{"compound": "cadmium carbodiimide", "space_group": "R3̄m, rhombohedral", "system": "biaxial ε_∥ = -1.6%, (0001) plane", "method": "vdW-DF-cx", "average electron effective mass [m₀]": 0.69}
{"compound": "PtTe2", "space_group": "P-3m1", "method": "hybrid DFT (HSE06)", "volume [Å3/atom]": 25, "experimental value": "volume = 24.43 Å³/atom (diffraction)"}
{"compound": "TaAlGe", "space_group": "Cmcm, orthorhombic", "method": "PET-OMat-S (machine-learned potential)", "formation energy from the elements [eV atom⁻¹]": -0.2}
{"compound": "AgPdSn", "space_group": "F4̄3m, cubic", "system": "at the lattice parameters of AgAuSn", "method": "DFT (r2SCAN)", "average nearest-neighbour interatomic distance [Å]": 2.793, "mean distance between the palladium site and the 8 closest atoms [Å]": 2.793}
{"compound": "Sn₂Si₂CGe₃", "space_group": "Cmm2, orthorhombic", "system": "shear strain of +1.5% between the [001] and [010] directions", "method": "MS-PBEl", "electronic density of states near the Fermi level (within about 0.2 eV) [states/eV per atom]": 0.130}
{"compound": "TaAg₂Al₅", "space_group": "I4/mmm, tetragonal", "method": "PET-OMat-S (machine-learned potential)", "lowest zone-centre optic mode frequency (negative when imaginary) [1/cm]": 74.07}
{"compound": "Ti6Ge2Pt", "space_group": "P-62m", "method": "DFT (LDA)", "electronic density of states near the Fermi level (within about 0.2 eV) [states/eV per atom]": 1.012}
{"compound": "LaIn₂BiSe₄", "space_group": "P2/m, monoclinic", "system": "biaxial ε_∥ = +1.2%, (010) plane", "method": "DFT (r2SCAN)", "E_onset (α = 10 μm⁻¹) [eV]": 1.597, "optical reflectance for 589 nm light [%]": 43.94, "refractive index n (λ = 589 nm)": 4.413, "optical extinction coefficient at a wavelength of 589 nm": 1.480, "refractive index n (λ = 193 nm)": 0.898, "optical extinction coefficient at a wavelength of 193 nm": 1.828}
{"compound": "ZnSeO4", "space_group": "I41/a", "method": "vdW-DF2", "calculated VBM–CBM gap [eV]": 2.4}
{"compound": "Po₃Sb₂", "space_group": "R3̄m, rhombohedral", "method": "PET-MAD-S 1.6+D3(BJ) (machine-learned potential)", "elastic constant C44 [GPa]": 25.06, "Poisson's ratio ν_H in the Hill approximation": 0.342}
{"compound": "NbSn", "space_group": "I4/mmm, tetragonal", "method": "DFT (r2SCAN)", "D_calc [g cm⁻³]": 7.780, "average nearest-neighbour interatomic distance [Å]": 2.881, "unit cell dimension a [Å]": 3.464, "lattice parameter c [Å]": 15.05, "mean distance between the niobium site and the 13 closest atoms [Å]": 3.072}
{"compound": "D0a MoNi₃", "system": "biaxial ε_∥ = +1.2%, (010) plane", "method": "DFT-PBEsol", "volume [Å3/atom]": 12, "experimental value": "unstrained MoNi3 (Pmmn): volume = 11.90 Å³/atom (diffraction)"}